First-principles data

1. Hf3Si2 [P4/mbm]: PET-MAD (a learned potential that was trained on r2SCAN), at its own relaxed structure and not DFT's atomic volume 17.9 A^3/atom
2. sulvanite (VCu3S4): r2SCAN meta-GGA ω_max(Γ) with LO-TO splitting 460 cm⁻¹
3. hexagonal manganese monoarsenide: rVV10 unit-cell parameter a 3.701 angstrom, c 5.523 angstrom [experiment: a = 3.71, c = 5.69 Å (NiAs type)]
4. SmScO3 [Pnma], on the r2SCAN structure: DD-RSH-CAM (remark: 4f levels left out) calculated band gap 7.60 eV [experiment: SmScO3 (Pnma): band gap 5.55 eV (film, ellipsometry)]
5. Pt2Pr [Fd-3m]: DFT-LDA atomic volume 18.8 A^3/atom [experiment: volume 19.09 Å³/atom (diffraction)]
6. orthorhombic perovskite lanthanum gallium oxide: optB88-vdW, under hydrostatic pressure bulk modulus B0 160 GPa [experiment: bulk modulus 165 GPa (second-order Birch-Murnaghan fit to published V-P data)]
7. tungsten tetraboride (WB4) [P63/mmc]: PBE+D3 G (polycrystalline average) 225 GPa, polycrystalline elastic modulus E 542 GPa, isotropic Poisson ratio ν 0.207, C11 580 GPa, C12 130 GPa, C13 105 GPa
8. half-Heusler BiPdEr: r2SCANh (remark: 4f levels left out) calculated band gap 0.28 eV
9. CoPt3 [Pm-3m]: B3LYP atomic volume 15.4 A^3/atom [experiment: volume 14.06 Å³/atom (diffraction)]
10. Cs3Sb2I9 [P-3m1]: r2SCAN+D4 calculated band gap 1.61 eV [experiment: band gap 2.05 eV (layered perovskite)]
11. zinc blende magnesium monosulfide: vdW-DF-cx unit-cell parameter a 5.673 angstrom [experiment: a = 5.62 Å (zincblende)]
12. CdI2-type manganous iodide, on the r2SCAN+U+rVV10 structure: r2SCANh calculated lowest direct bandgap 3.40 eV [experiment: MnI2 (P-3m1): band gap 4.4 eV (film, 1 layer, scanning tunnelling microscopy and spectroscopy)]